| crystal | symmetry | case | theory | remark | result | expt. |
|---|---|---|---|---|---|---|
| TaZr | Cmmm | - | PBEsol | - | mean atomic volume 19.4 Å³/atom | - |
| tetrataenite (FeNi) | - | (1 0 1) slab, 16.5-Å-thick slab | PBEsol | - | net spin moment 1.68 μB/atom | - |
| NbTiBa₂O₆ | P4/mmm | - | MACE-MPA-0 (machine-learned potential) | - | elastic stiffness coefficient c44 84.78 GPa; maximum phonon frequency at Γ (simulation cell) 531.0 cm⁻¹; Poisson's ratio νH in the Hill approximation 0.267; longitudinal wave velocity of the polycrystalline aggregate 6.620 km s⁻¹; polycrystalline transverse sound velocity 3.731 km s⁻¹; Debye temperature from elastic constants 515.5 K | - |
| Ga3Al3P2As4 | P3m1 | Pb substituting for Ga (site 3 of 3), 1 in 9 | WC | doubtful | net spin magnetization integrated over the cell 0.244 Bohr magnetons; maximum local spin moment 0.027 Bohr magnetons | - |
| Al₂CaSi₂ | P3̄m1 | - | LDA | - | near-Fermi-level density of states (DOS, window half-width ≈ 0.4 eV) 0.157 states/eV per atom | - |
| NaLiAg8Cl10 | P-1 | - | SCAN | doubtful: it includes the strain energy of another functional's geometry | formation energy from the elements -0.88 eV/atom | - |
| Y4As2S3 | P-6m2 | - | optB88-vdW | - | mean atomic volume 25.6 Å³/atom | - |
| alpha-germanium(II) sulfide | - | freestanding sheet, 1 monolayer | PBE | - | electron affinity χ 3.21 eV | GeS (Pnma): electron affinity = 4.11 eV (photoemission ionisation energy minus band gap) |
| FeSb₂ (iron diantimonide) | Pnnm | (0 0 1) slab, 7.8-Å-thick slab | WC | doubtful | electron work function 4.36 eV | - |
| CdCl₂ (cadmium dichloride) | R3̄m | freestanding sheet, 3L | r2SCAN+D3(BJ) | - | calculated Eg 4.27 eV | bulk CdCl2 (R-3m): band gap = 6.4 eV (single crystal, near-normal-incidence reflectance) |
| GaSe (gallium monoselenide) | - | freestanding sheet | PBE+D3(BJ) | - | ionization potential (IP) 5.58 eV | - |
| TiSi (titanium monosilicide) | Cmmm | (0 1 0) slab, 6.2-Å-thick slab | PBEsol | - | electron work function 3.65 eV | - |